Computed values

calcium fluoride (space group #26), +3.38% shear deformation between [100] and [010] by DFT-r2SCAN → theoretical smallest valence-to-conduction band gap at the same k-point 7.355 eV; vs experiment: unstrained CaF2 (fluorite, Fm-3m): smallest direct gap = 11.7 eV (single crystal, Γ15-Γ1 interband transition, above exciton peak, reflection spectra)
GeSi3O8 (space group #5), [010] axis strained uniaxially by -0.8% by TPSS → theoretical smallest valence-to-conduction band gap at the same k-point 5.193 eV
SnZnO2 (space group Aem2) by GLLB-SC → theoretical smallest valence-to-conduction band gap at the same k-point 3.218 eV
Zr3HfO8 (space group #115), (001)-plane biaxial strain: +1% by HSE06@PBE → theoretical smallest valence-to-conduction band gap at the same k-point 6.085 eV
AgNCO (space group #160) by DFT (LDA) → theoretical smallest valence-to-conduction band gap at the same k-point 1.598 eV
Na3Cl2Br (space group I4/mmm), +1% biaxial strain in the (110) plane by DFT-PBEsol → theoretical smallest valence-to-conduction band gap at the same k-point 4.503 eV
Ca2ZrPbO6 (space group P4/mmm) by DFT (LDA) → theoretical smallest valence-to-conduction band gap at the same k-point 2.616 eV
HfSnO4 (space group #115) by HSE06@PBE → theoretical smallest valence-to-conduction band gap at the same k-point 3.370 eV
CaMg2Bi2 (space group #164), [1-100] axis strained uniaxially by -0.5% by r2SCAN0 → theoretical smallest valence-to-conduction band gap at the same k-point 2.113 eV
HgMg7Te8 (space group Pm) by HSE06@PBE → theoretical smallest valence-to-conduction band gap at the same k-point 2.128 eV
Pb2BiNbO6 (space group Pmm2), at 4 GPa by rev-vdW-DF2 → theoretical smallest valence-to-conduction band gap at the same k-point 1.207 eV
high quartz (silica) by GLLB-SC → theoretical smallest valence-to-conduction band gap at the same k-point 9.748 eV; vs experiment: SiO2 (P42/mnm): optical gap = 8.75 eV (single crystal, 290 K, optical absorption threshold)